SiO2 (Ima2), N substituting for O (site 3 of 3), 12.5% N by HSE06 hybrid DFT => calculated widest DOS gap near the Fermi level E_F 3.566 eV, calculated HOMO-LUMO energy gap ΔE_HL 2.881 eV, total magnetic moment per cell 1 μB, maximum local spin moment 0.576 μB [experimental value: undoped SiO2 (phase not stated): band gap = 9.0 eV (300 K)]
Sb2SSeTe (R3m), neutral Se-on-S antisite, 35-atom cell by PBE+D3(BJ) => calculated widest DOS gap near the Fermi level E_F 0.362 eV, calculated HOMO-LUMO energy gap ΔE_HL 0.362 eV
Pb2ZrTiO6 (Pm), neutral Ti interstitial, 30-atom cell by B3LYP => calculated widest DOS gap near the Fermi level E_F 2.059 eV, calculated HOMO-LUMO energy gap ΔE_HL 1.486 eV
K3Na3B2S6 (P-1) by DFT (PBE) => calculated widest DOS gap near the Fermi level E_F 2.596 eV, calculated HOMO-LUMO energy gap ΔE_HL 2.596 eV
ordered Ge₀.₂₅Si₀.₇₅ (R3m, rhombohedral), As_{Ge} center, on 1 of 7 sublattice sites by DFT (PBEsol) => calculated widest DOS gap near the Fermi level E_F 0.436 eV, calculated HOMO-LUMO energy gap ΔE_HL 0.000 eV
VNbO₅ (Cm, monoclinic) by DFT (PBE) => calculated widest DOS gap near the Fermi level E_F 1.768 eV, calculated HOMO-LUMO energy gap ΔE_HL 1.768 eV
In₂BAlN₄ (I-4, tetragonal), Zn_{In} center (site 2 of 2), on 1 of 10 sublattice sites by HSE06+D3(BJ) => calculated widest DOS gap near the Fermi level E_F 1.911 eV, calculated HOMO-LUMO energy gap ΔE_HL 0.273 eV, maximum local spin moment 0.122 μB
CdZn3O4 (P3m1) by PBE+D4 => calculated widest DOS gap near the Fermi level E_F 0.202 eV, calculated HOMO-LUMO energy gap ΔE_HL 0.202 eV [experimental value: CdZn3O4 (alloy, P63mc): band gap = 2.46 eV (film, near-band-edge luminescence)]
InGaAl2N4 (P-42m) by HSE03 => calculated widest DOS gap near the Fermi level E_F 2.917 eV, calculated HOMO-LUMO energy gap ΔE_HL 2.917 eV
alpha-GaF₃, Vac_{Ga}⁰ center, periodic cell with 32 atoms by HSE06@PBE => calculated widest DOS gap near the Fermi level E_F 3.374 eV, calculated HOMO-LUMO energy gap ΔE_HL 2.359 eV, total magnetic moment per cell 3 μB, maximum local spin moment 0.371 μB [experimental value: undoped GaF3 (R-3c): band gap = 9.8 eV]
β-TaNO (P2₁/c, monoclinic) by DFT (PBEsol) => calculated widest DOS gap near the Fermi level E_F 1.812 eV, calculated HOMO-LUMO energy gap ΔE_HL 1.812 eV [experimental value: optical gap = 2.4 eV (at an unstated temperature, by diffuse reflectance)]
ordered Si₀.₅Sn₀.₅ (Cm, monoclinic), Ge_{Si} center (site 5 of 5), on 1 of 15 sublattice sites by HSE06@PBE => calculated widest DOS gap near the Fermi level E_F 0.911 eV, calculated HOMO-LUMO energy gap ΔE_HL 0.911 eV
AlGaIn₂O₆ (P-6m2, hexagonal), Al_{In}⁰ center, periodic cell with 30 atoms by PBE+D3 => calculated widest DOS gap near the Fermi level E_F 1.807 eV, calculated HOMO-LUMO energy gap ΔE_HL 1.807 eV
ZnMgSi₂O₆ (R3, rhombohedral) by HSE03 => calculated widest DOS gap near the Fermi level E_F 6.380 eV, calculated HOMO-LUMO energy gap ΔE_HL 6.380 eV
ordered In₀.₅Ga₀.₅Se (R3m, rhombohedral), Vac_{Ga}⁰ center, periodic cell with 28 atoms by PBE+D4 => calculated widest DOS gap near the Fermi level E_F 0.731 eV, calculated HOMO-LUMO energy gap ΔE_HL 0.000 eV
YGa4AlN6 (P3m1) by PBE0 => calculated widest DOS gap near the Fermi level E_F 3.542 eV, calculated HOMO-LUMO energy gap ΔE_HL 3.542 eV